First-principles data

r2SCAN+D4 gives B2 Cs1 Nb1 O6 (Pmn2_1, no. 31) an a-axis length of 7.567 Å, a lattice parameter b of 3.976 Å and a unit-cell parameter c of 9.727 Å. In experiments on B2 Cs1 Nb1 O6 (Pmn21), a = 7.527, b = 3.988, c = 9.717 Å (diffraction, on the paper's own axes).
vdW-DF-cx gives Na2Be4(B2O5)(BO3)2 (P1) an a-axis length of 8.899 Å, a lattice parameter b of 12.759 Å, a unit-cell parameter c of 15.336 Å, a lattice angle α of 89.98 degrees, an angle between the a and c axes of 89.99 degrees and a unit-cell parameter γ of 69.49 degrees.